Simulation summary

* Ca2ZrTiO6 (P4/mmm, tetragonal): AM05 calculated minimum vertical band gap 2.466 eV
* InGaAl2P4 (P-4m2, tetragonal): GGA-PBE cell parameter a 3.970 Å, lattice constant c 11.24 Å, volumetric mass density 3.396 g/cm3, ⟨d_NN⟩ 2.412 Å
* FeCoPtNi (Pmmm, orthorhombic), +2% biaxial strain in the (001) plane, other dimensions held: GGA-PBEsol DOS within ~0.2 eV of E_F 0.762 states/eV per atom, spin polarization around the Fermi energy -51.37 %, maximum local spin moment 2.872 μ_B, E_strained − E_unstrained 14.43 meV atom⁻¹, mean in-plane stress σ_∥ (positive = tensile) 9.581 GPa
* Co3GaN (Pm-3m, cubic): GGA-PBEsol magnetization M 0.48 μB per atom
* rutile-type ZrO2 (P4_2/mnm, tetragonal): DFT-LDA calculated band gap E_g 3.51 eV [experimental value: ZrO2 (phase not stated): band gap 5.8 eV (gate oxide)]
* VO2 (Pmc2_1, orthorhombic), +1.5% biaxial strain in the (001) plane: DFT-LDA (remark: not the ground state) DOS within ~0.4 eV of E_F 0.867 states/eV per atom, maximum local spin moment 0.781 μ_B
* TiS2 (P-3m1, trigonal), +3% biaxial strain in the (0001) plane: LDA (VWN) (remark: doubtful) DOS within ~0.2 eV of E_F 0.174 states/eV per atom
* SnGaSbTe4, freestanding sheet: GGA-PBE calculated band gap E_g 0.00 eV
* LaCuS2 (P2_1/c, monoclinic): GGA-PBEsol calculated band gap E_g 1.19 eV
* Al5P4As (R3m, rhombohedral), on the lattice of Ga5P4As: GGA-PBE static k value 10.6
* Cs2LiLuCl6 (Fm-3m): GGA-PBE lowest Γ-point phonon frequency excluding acoustic modes (imaginary reported as negative) 46.43 cm^-1
* MgCdZn2O4 (Amm2, orthorhombic), +1% uniaxial strain along [100]: GGA-PBE cell parameter a 3.388 Å, unit-cell edge length b 7.959 Å, lattice constant c 8.335 Å, volumetric mass density 4.898 g/cm3, ⟨d_NN⟩ 2.018 Å, distance from zinc to the closest atom in its first coordination shell 1.995 Å
* Y3AlAs4 (P3m1, trigonal), at 8 GPa: GGA-PBE (remark: doubtful: the cell's symmetry or starting geometry may have kept it from a lower structure) cell parameter a 4.647 Å, lattice constant c 11.02 Å, volumetric mass density 4.782 g/cm3, ⟨d_NN⟩ 2.672 Å, average Al-site bond length (5 nearest neighbors) 2.671 Å
* Co2PtPd (Pmmm, orthorhombic), +1.5% biaxial strain in the (001) plane, other dimensions held: PET-OMat-S (machine-learned potential) mean in-plane stress σ_∥ (positive = tensile) 5.772 GPa
* 4H-ZnS, +1.5% biaxial strain in the (0001) plane, other dimensions held: GGA-PBEsol lowest Γ-point phonon frequency excluding acoustic modes (imaginary reported as negative) 53.61 cm^-1, direction-averaged optical dielectric constant 6.045, long-wavelength index of refraction (isotropic average) 2.459 [experimental value: unstrained ZnS (cubic, F-43m): refractive index 2.3 (at 1060 nm, 298 K); unstrained ZnS (phase not stated): electronic permittivity 5.105]
* Ag2CuAl (P3m1, trigonal), +0.8% uniaxial strain along [11-20]: GGA-PBEsol DOS within ~0.2 eV of E_F 0.205 states/eV per atom, E_strained − E_unstrained 0.388 meV atom⁻¹, σ_uniaxial (tensile > 0) 0.920 GPa
* La2FeCoSi2 (P-4m2, tetragonal), -1.5% biaxial strain in the (100) plane: GGA-PBE calculated band gap E_g 0.00 eV
* LuS (F-43m, cubic): GGA-PBEsol DOS within ~0.2 eV of E_F 0.477 states/eV per atom, average v_F 6.084 10⁵ m/s, energy relative to the rock-salt phase 457.9 meV atom⁻¹
* NbNiSi (P4_2/mmc, tetragonal): r2SCAN meta-GGA (remark: doubtful: it includes the strain energy of another functional's geometry) energy difference ΔE with respect to the F-43m ordered configuration 312.4 meV atom⁻¹
* GeBi2S2Te2, freestanding sheet, +0.8% uniaxial strain in its plane, at right angles to a shortest lattice vector: GGA-PBE calculated band gap E_g 0.78 eV
* MnCl3, sheet, on the lattice of TiCl3: GGA-PBE magnetization M 1.00 μB per atom
* Ni2BiBr (P-4m2): GGA-PBEsol DOS within ~0.2 eV of E_F 0.560 states/eV per atom, average v_F 1.609 10⁵ m/s
* GaAlO3 (Cm), -0.8% biaxial strain in the (001) plane: HSE06@PBE calculated band gap E_g 4.84 eV [experimental value: GaAlO3 (alloy, R-3c): band gap 6.45 eV (film, XPS energy-loss onset)]
* CdSiCSe (P3m1, trigonal), on the lattice of CdSiCS: GGA-PBEsol DOS within ~0.2 eV of E_F 0.330 states/eV per atom, average v_F 3.688 10⁵ m/s